Q: What does r2SCAN+rVV10 give for Cs3ThCl7 [R-3m]?
A: The formation energy is -2.4 eV/atom.

Task: estimate the r2SCAN+U result for FeAlO3 [R3c].
Answer: bulk modulus B 231 GPa

Task: estimate the r²SCAN result for NbCoB [I4/mmm].
Answer: formation energy -0.5 eV/atom

Task: estimate the r²SCAN result for KFe(CN2)2 [I-42d].
Answer: total magnetic moment per atom 0.0 Bohr magnetons per atom

In the lab, TaSe2 (P63/mmc) shows a volume of 21.58 Å³/atom (diffraction).
Q: What does GGA-PBE give for TaSe2 [P63/mmc]?
A: The average volume per atom is 25 Å³ per atom.

Q: What does HSE give for Sr3(CN2)NCl [P3m1]?
A: The calculated bandgap is 2.1 eV.

Task: estimate the GGA-PBE result for β-Zr2N2S.
Answer: bulk modulus B 160 GPa

Q: What does r2SCAN+rVV10 give for CuGaI2 [I4/mcm]?
A: The volumetric mass density is 5.76 g cm⁻³, the decomposition energy (negative if stable) is 213 meV per atom and the cohesive energy of the solid is 2.70 eV/atom.

Task: estimate the r²SCAN result for Ba2Cu6S5 [P-4m2].
Answer: average volume per atom 21 Å³ per atom

Task: estimate the r2SCAN+D4 result for LiAgTe2F10 [C2/c].
Answer: total magnetic moment per atom 0.0 Bohr magnetons per atom

Task: estimate the PBEsol+DMFT at 600 K, paramagnetic result for betaII-Li2MnSiO4 (double counting: following, kelvin: 600).
Answer: paramagnetic DFT+DMFT gap 5.2 eV, largest screened local moment along one axis from paramagnetic DMFT 4.8 Bohr magnetons and largest DMFT instantaneous on-site magnetic moment (z component) 4.86 Bohr magnetons

Task: estimate the r²SCAN result for AcRu2P2 [I4/mmm].
Answer: volumetric mass density 8.67 g cm⁻³, decomposition energy (negative if stable) -131 meV per atom, cohesive energy of the solid 5.70 eV/atom and DOS at E_F 0.57 per eV per atom